When tetragonal Au-In compound AuIn (P4/mmm, No. 123) (uniaxially strained by +3% along [001]) is calculated with PBEsol, the electronic DOS in a window of about ±0.2 eV centered on the Fermi energy is 0.290 states/eV per atom, the elastic strain energy is 6.391 meV per atom and the σ (uniaxial, tension positive) is 2.988 GPa. We ran PBE on Bi2Sb2SeTe5 (Pm) and found that its theoretical direct band gap is 0.498 eV. We ran PBE on rhombohedral ordered CdSe0.5Te0.5 (R3m, No. 160) (ε_biax = +3% in the (0001) plane) and found that its mean atomic volume is 34 Å^3/atom. When trigonal Pd-Au-Sn compound PdAuSn2 (P-3m1, No. 164) is calculated with r²SCAN, the formation enthalpy is -0.3 eV atom⁻¹. When triclinic Be2ZnCd3Se6 (beryllium zinc cadmium selenide) (P1, No. 1) is calculated with SevenNet-0+D3(BJ) (machine-learned potential), the softest optical mode frequency at q = 0 (negative if unstable) is 42.43 cm-1. We ran revPBE on hexagonal Cr6BSnSi (P-6, No. 174) and found that its formation enthalpy is 0.0 eV atom⁻¹. When trigonal CsVMo2O8 (cesium vanadium molybdenum oxide) (P-3m1, No. 164) (under +4.5% shear between [11-20] and [0001]) is calculated with PET-OMat-S (machine-learned potential), the elastic strain energy is 1.213 meV per atom and the shearing stress (τ) is 0.450 GPa. We ran PBEsol on rhombohedral CuGaC2O6 (R-3, No. 148) and found that its mean atomic volume is 9 Å^3/atom. When monoclinic CdAlS2Cl (P2/m, No. 10) is calculated with LDA, the softest optical mode frequency at q = 0 (negative if unstable) is 39.77 cm-1, the average high-frequency dielectric constant is 5.918 and the isotropically averaged refractive index n(λ → ∞) is 2.433. Experiment gives Te (P3121) a volume of 33.99 Å³/atom (diffraction). When t-tellurium is calculated with r2SCAN+D3(BJ), the mean atomic volume is 34 Å^3/atom. We ran LDA (VWN) on CsCl-type CuZr (+3% biaxial strain parallel to (111), zero out-of-plane strain) and found that its electronic DOS in a window of about ±0.2 eV centered on the Fermi energy is 1.480 states/eV per atom, its mean Fermi velocity ⟨vF⟩ is 2.737 10⁵ m/s and its largest on-site spin moment is 0.000 μB. We ran vdW-DF-cx on hexagonal Na2Hg2CS (P-6m2, No. 187) and found that its mean atomic volume is 20 Å^3/atom. When tetragonal LaBiRu2O6 (lanthanum bismuth ruthenium oxide) (P4/mmm, No. 123) is calculated with PBEsol, the formation enthalpy is -1.4 eV atom⁻¹. When Pb8S6SeTe (R-3m) (-1.5% uniaxial strain along [0001]) is calculated with RPBE, the theoretical band-gap energy is 0.5 eV. When orthorhombic FeCoSeTe (Pmm2, No. 25) is calculated with rev-vdW-DF2, the a-axis lattice constant is 3.715 Å, the lattice constant b is 3.723 Å, the c-axis length is 5.656 Å, the calculated density is 6.822 g/cm3, the average distance from each atom to its closest neighbor is 2.334 Å and the minimum first-shell distance around Te is 2.465 Å. We ran r²SCAN on cubic Ba3WS6 (barium tungsten sulfide) (Fm-3m, No. 225) and found that its mean atomic volume is 29 Å^3/atom.